First-principles data

When NbO₂ (niobium dioxide) [#136] (on the lattice of VO2) is calculated with PET-OMat-S (machine-learned potential) (remark: doubtful: it relaxed to a cell whose proportions differ from the given one's by over 8%; without LO-TO splitting), the highest optical phonon frequency at Γ is 833 cm^-1. We ran DFT-PBEsol on TaMo2 [I4/mmm] and found that its in-plane ρλ product is 8.312 10⁻¹⁶ Ω m² and its c-axis resistivity–mean free path product is 9.412 10⁻¹⁶ Ω m². We ran DFT-PBEsol on a nanosheet of C (carbon) (+1.6% biaxial strain in its plane) and found that its lowest zone-center optical phonon frequency (negative if imaginary) is 877.7 cm^-1. In experiments on KCdCO3F (P-6m2), the optical gap is 5.46 eV (powder, UV-vis diffuse reflectance). We ran r2SCAN+rVV10 on KCdCO₃F [#187] and found that its calculated energy gap is 2.6 eV. We ran r2SCAN+rVV10 on In₂AlAs₂Sb [#44] and found that its electron effective mass is 0.05 mₑ. In the lab, TlI (Cmcm) shows a band gap of 2.8 eV. We ran MS2 on CsCl-type TlI [Pm-3m] and found that its calculated energy gap is 1.6 eV. We ran PET-OMAD-S (machine-learned potential) on ordered W₀.₅Mo₀.₅O₃ [#99] (remark: without LO-TO splitting) and found that its highest optical phonon frequency at Γ is 997 cm^-1. When ZnSiN₂ (zinc silicon nitride) [#160] is calculated with r2SCAN+rVV10, the electron effective mass is 0.25 mₑ.